alpha-quartz BeF2 (P3121), (0001) surface, 7.0 Å film / DFT (r2SCAN) / ionization potential: 10.19 eV
Zr2Pt2GeSi (R3m) / DFT-PBEsol (remark: doubtful: it includes the strain energy of another functional's geometry) / energy of formation: -1.03 eV per atom
Sb4Se5S, atomically thin sheet / DFT-PBE / energy of mixing from Sb2Se3 and Sb2S3 as such sheets: -2.215 meV/atom
vacancy-ordered double perovskite caesium hafnium chloride(1 1 1), film thickness 11.9 Å / DFT-PBE / ionization potential: 6.82 eV
indium monoantimonide (InSb), (1 1 0) surface plane, film thickness 13.8 Å / WC (remark: doubtful: it includes the strain energy of another functional's geometry) / surface energy: 0.43 J/m²
Sn4S7Se (P3m1), S-site P (PS) (site 3 of 7), 1 out of 21 / r2SCAN+D3(BJ) / net spin moment of the cell: 1 μB / largest spin moment on one atom: 0.303 μB
TiNbC(11-20) (P3m1), film thickness 7.6 Å / DFT (r2SCAN) / surface energy: 2.90 J/m²
In3GaSe3S (P3m1), neutral Se-on-S antisite, 32-atom cell / DFT (LDA) / calculated gap between filled and empty levels: 0.160 eV
HfNbS4 (P-3m1), neutral Li interstitial, 24-atom cell, from the pure elements / SevenNet-l3i5 (machine-learned potential) (remark: doubtful: it includes the strain energy of another functional's geometry) / defect formation energy: -1.92 eV
O1-NiO2 (P-3m1) / PBE+D3(BJ) (remark: doubtful) / lattice constant c: 4.391 Å
BiSbTe3 (P2/m), atomically thin sheet, number of layers: 2 / HSE06@PBE / calculated smallest direct gap: 0.731 eV
indium mononitride (InN), (11-20) surface plane, film thickness 7.1 Å / HSEsol / calculated band gap: 1.24 eV [experiment: bulk InN (P63mc): band gap 0.7 eV (300 K, direct)]
copper indium selenide (CuInSe2) (R3m), (11-20) surface plane, film thickness 6.1 Å / PET-OMat-S (machine-learned potential) / surface energy: 0.30 J/m²
In4Se3S, sheet / DFT-PBEsol (remark: doubtful) / ionization potential: 6.06 eV
β-antimony dioxide (C2/c) / SevenNet-0 (machine-learned potential) / volume: 13.7 Å³ per atom [experiment: volume 12.66 Å³/atom (diffraction)]
stishovite (SiO2) (P42/mnm), (100) surface, 8.4 Å film / WC (remark: doubtful: it includes the strain energy of another functional's geometry) / surface energy: 1.44 J/m² [experiment: SiO2 (phase not stated): mean surface energy 0.307 J/m² (silica)]
HfZrN2Cl2 (R3m), sheet, 1 layer / DFT-PBE (remark: doubtful) / ionization potential: 6.85 eV
ruthenium monoaluminide (RuAl) (P4/mmm), Al-site In (InAl), -2.4% biaxial strain in the (001) plane, 1/16 doping / DFT-PBEsol / density of states within about 0.4 eV of the Fermi level: 0.713 states/eV per atom
vanadium(IV) sulfide (VS2) (P-3m1), atomically thin sheet, thickness 1 layer / SevenNet-l3i5 (machine-learned potential) (remark: doubtful: it includes the strain energy of another functional's geometry) / energy of formation: -0.85 eV per atom
Bi2Sb2Se3Te3 (Cm), Bi-site Pb (PbBi) (next to 6 Se), 1 out of 6 / DFT (LDA) (remark: doubtful: it includes the strain energy of another functional's geometry) / substitution energy: 0.12 eV
ilmenite-type manganese metagermanate (R-3), neutral Ge monovacancy (VGe), 40-atom supercell, referenced to the pure elements / DFT-PBEsol / defect formation energy: 2.00 eV
indium monophosphide (InP) (P4/nmm) / LDA (VWN) / calculated band gap: 0.00 eV [experiment: InP (F-43m): band gap 1.3 eV (300 K)]
TaMoSe4 (Pmmn), atomically thin sheet, thickness 1 layer / PET-OMAD-S (machine-learned potential) (remark: doubtful: it includes the strain energy of another functional's geometry) / energy of formation: -0.77 eV per atom
TiNiSi2(1 0 0) (Pmn21), film thickness 5.7 Å / RPBE (remark: doubtful: it includes the strain energy of another functional's geometry) / surface energy: 1.17 J/m²
PbFe2S3 (Cmcm) / DFT-PBEsol / density of states within about 0.4 eV of the Fermi level: 0.765 states/eV per atom / spin polarisation near the Fermi level: 0.38 % / largest spin moment on one atom: 0.791 μB
elemental lithium (Li) (Fm-3m), (0 0 1) surface plane, film thickness 6.5 Å / PET-OMat-S (machine-learned potential) / surface energy: 0.43 J/m²
Li2PbGeS4(1 0 0) (I-42m), film thickness 13.0 Å / DFT (r2SCAN) / mean distance to the nearest neighbour: 2.368 Å / distance between the film's outermost nuclei: 12.52 Å / shortest distance between two atoms: 2.188 Å
Al4As3P (P-43m) / DFT-PBEsol / volume: 22.2 Å³ per atom
BaAgBi (P63/mmc), Sr substituting for Ba, 1 in 8 / r2SCAN+D4 / calculated gap between filled and empty levels: 0.000 eV
KRbPd3Te4 (Fdd2) / WC (remark: doubtful: it includes the strain energy of another functional's geometry) / energy of formation: -0.57 eV per atom
Cd2Hg3ZnTe6 (P3m1), neutral Hg vacancy (site 3 of 3), 36-atom cell / DFT (r2SCAN) / calculated gap between filled and empty levels: 0.000 eV
TiMo2TaS8 (Pmm2), neutral S on the Mo site (SMo) (site 1 of 2), supercell of 24 atoms / DFT (LDA) / density of states within about 0.4 eV of the Fermi level: 0.466 states/eV per atom